Sb2O(SO4)2 (P41212): theory against experiment

Volume. Calculations give 14.79 Å³/atom with DFT (r2SCAN), 15.93 Å³/atom with hybrid DFT (HSE06), 14.87 Å³/atom with DFT (PBEsol) and 14.02 Å³/atom with r2SCAN+rVV10. Experiment gives 14.23 Å³/atom (diffraction).